Computed values

| crystal | space group | system | expt. | method | remark | result |
|---|---|---|---|---|---|---|
| SnHgSe | Cmme | - | - | OFR2 | - | volume 26.3 Å³/atom |
| Ti3Zr3Te4 | Amm2 | +2% strain along the [100] axis, no transverse cell relaxation | - | HSE06+D3(BJ) | - | energy relative to the unstrained cell 6.202 meV/atom; uniaxial stress, positive in tension 4.607 GPa |
| LaPdBi2 | P4/nmm | - | - | N12 | - | lowest optical phonon at the zone centre (negative if imaginary) 22.96 cm⁻¹ |
| Ba2NI | R-3m | - | - | GLLB-SC | - | hole mass (harmonic mean over directions) 1.855 m_e |
| MoZr2S6 | C2/m | - | - | TASK | - | density of states within about 0.2 eV of the Fermi level 0.330 states/eV per atom; spin polarisation near the Fermi level 99.99 %; largest spin moment on one atom 1.867 μB |
| ScKO2 | P4/nmm | - | ScKO2 (α-NaFeO2 type, R-3m): density 3.46 g/cm³ (powder) | r²SCAN | - | density 2.898 g/cm³; mean distance to the nearest neighbour 2.138 Å; lattice constant a 3.956 Å; lattice constant c 8.498 Å; mean distance from the K site to its 5 nearest neighbours 2.808 Å |
| orthorhombic magnesium metasilicate perovskite | - | - | volume 8.14 Å³/atom (298 K, diffraction) | r2SCAN+rVV10 | - | volume 8.1 Å³/atom |
| CoGeSi | F-43m | - | - | r²SCAN | - | volume 13.5 Å³/atom |
| GdTaO4 | P2/c | +1.5% shear strain between [010] and [100] | - | HSE | - | lowest optical phonon at the zone centre (negative if imaginary) 104.7 cm⁻¹ |
| Nowotny–Juza lithium zinc phosphide | - | at p = 12 GPa | - | HSE | - | calculated smallest direct gap 3.336 eV |
| B2 strontium oxide | - | - | SrO (Fm-3m): volume 14.99 Å³/atom (diffraction) | AFQMC | - | volume 14.8 Å³/atom |
| AlPt3 | Pm-3m | ε_biax = +1.6% in the (110) plane | - | CHGNet 0.3.0 (machine-learned potential) | - | volume 15.3 Å³/atom |
| Hf3TiZn4 | Im-3m | - | - | SevenNet-l3i5 (machine-learned potential) | - | shear modulus (Hill average) 28.36 GPa; Young's modulus (Hill average) 78.81 GPa; highest zone-centre vibration of the computed cell 213.8 cm⁻¹; Poisson's ratio (Hill average) 0.389; longitudinal speed of sound in a polycrystal 3.955 km/s; transverse speed of sound in a polycrystal 1.684 km/s |
| Sr5BaSSe3Te2 | Cm | - | - | vdW-DF-C09 | doubtful: it includes the strain energy of another functional's geometry | energy of formation -2.17 eV/atom |
| LiLaS2 | R3m | - | - | r²SCAN | - | hole mass (harmonic mean over directions) 0.868 m_e |
| PbCaAgLiBr6 | R3 | - | - | MACE-MPA-0 (machine-learned potential) | - | volume 30.9 Å³/atom |